First-principles data

ordered Sn0.5Ge0.5C7 (space group P-4m2, no. 115), -1% biaxial strain in the (001) plane by HSE -> computed lowest direct bandgap 2.772 eV
Al3B5N8 (space group Pmm2), at 1 GPa by vdW-DF-cx -> computed lowest direct bandgap 3.009 eV
platinum lead silicide (PtPbSi) (space group F-43m, no. 216) by r²SCAN -> DOS near E_F (about ±0.2 eV) 0.375 states/eV per atom, mean Fermi speed 8.654 10⁵ m/s
lead tin titanium oxide (Pb3SnTi2O9) (space group P4/mmm, no. 123) by MACE-MPA-0+D3(BJ) (machine-learned potential) -> volume 12.8 A^3/atom
NaAu2 (space group Fd-3m) by GGA-PBEsol (remark: without LO-TO splitting) -> highest optical phonon frequency at Γ 221 cm⁻¹
rock-salt HgS (space group Fm-3m) by CHGNet 0.3.0 (machine-learned potential) -> volume 21.7 A^3/atom [measured: HgS (F-43m): volume 25.05 Å³/atom (diffraction)]
cubic BZO (space group Pm-3m, no. 221) by GGA-PBEsol -> shear modulus (VRH average) 97.97 GPa, modulus of elasticity (Hill average) 244.8 GPa, ν (Hill average) 0.250, polycrystalline P-wave velocity 6.835 km/s, polycrystalline shear wave velocity 3.948 km/s [measured: shear modulus 103 GPa, Young's modulus 243 GPa, Poisson's ratio 0.237 (polycrystal, 96% dense, 298 K)]
β-iron monoboride, -0.8% biaxial strain in the (001) plane by LDA -> DOS near E_F (about ±0.2 eV) 0.816 states/eV per atom, spin polarisation of the electronic states near the Fermi level -76.49 %, maximum atom-resolved spin moment 1.112 Bohr magnetons [measured: unstrained FeB (Pnma): ordered moment 1.1 μB (for Fe, 4 K, magnetisation)]
platinum palladium nickel silicide (PtPdNi2Si4) (space group Pm, no. 6), +2.4% biaxial strain in the (010) plane, other dimensions held by GGA-PBE -> DOS near E_F (about ±0.2 eV) 0.291 states/eV per atom
La2SiGeO7 (space group Cm, no. 8) by GGA-PBEsol -> formation enthalpy -2.95 eV/atom
lanthanum yttrium lutetium oxide (La2Y3LuO9) (space group Cm, no. 8) by SevenNet-0 (machine-learned potential) -> frequency of the lowest Γ-point optical mode (negative values denote imaginary frequencies) 59.60 cm⁻¹
hafnium tin oxide (HfSnO4) (space group Cmmm, no. 65), at 2.5 GPa by GGA-PBEsol -> maximum first-shell Hf–neighbour separation r_max 2.070 angstrom, change in cell volume -1.171 %
LuRu3Si2 (space group P6/mmm) by PET-MAD-S 1.6 (machine-learned potential) -> frequency of the lowest Γ-point optical mode (negative values denote imaginary frequencies) 66.88 cm⁻¹
cubic gallium(III) nitride by LDA -> one-third of the trace of the high-frequency dielectric tensor 5.747, isotropically averaged refractive index n(λ → ∞) 2.397, n_e − n_o 0.000 [measured: electronic permittivity 5.35 (zinc blende, single crystal, 300 K), refractive index 2.5 (zincblende, at 413 nm)]
cadmium(II) chloride (CdCl2) (space group R-3m, no. 166), +3% shear strain between [1-100] and [0001] by MACE-MPA-0+D3(BJ) (machine-learned potential) (remark: without LO-TO splitting) -> highest optical phonon frequency at Γ 230 cm⁻¹
Y3Rh2Ni2Ge4 (space group Immm) by GGA-PBE -> formation enthalpy -0.79 eV/atom
zirconium niobium tungsten nitride (ZrNbW2N4) (space group Pmm2, no. 25), -1% biaxial strain in the (001) plane by r²SCAN -> volume 10.5 A^3/atom
tantalum tungsten molybdenum sulfide (TaWMo2S8) (space group P3m1, no. 156) by PBE+D3(BJ) (remark: doubtful) -> DOS near E_F (about ±0.4 eV) 0.173 states/eV per atom
vanadium molybdenum nitride (VMoN2) (space group P-6m2, no. 187) by RPBE -> computed band-gap energy 0.00 eV
titanium niobium nitride (Ti2Nb3N5) (space group R-3m, no. 166), -1% biaxial strain in the (11-20) plane by GGA-PBE -> perpendicular strain ε_⊥ along the (11-20) normal 0.806 %
titanium aluminum nitride (Ti3AlN) (space group Pm-3m, no. 221), at 1.5 GPa by LDA -> volume 13.2 A^3/atom
titanium tantalum silicide (TiTaSi4) (space group Amm2, no. 38) by GGA-PBEsol -> volume 14.3 A^3/atom
zirconium tetraiodide (ZrI4) (space group P2/c, no. 13) by GGA-PBEsol (remark: doubtful: it includes the strain energy of another functional's geometry) -> formation enthalpy -1.17 eV/atom [measured: ZrI4 (phase not stated): formation enthalpy -485.3 kJ/mol, or -1.006 eV/atom (298 K)]
Ti2CN (space group P4/mmm, no. 123) by r2SCAN+SOC -> DOS near E_F (about ±0.2 eV) 0.309 states/eV per atom, mean Fermi speed 6.226 10⁵ m/s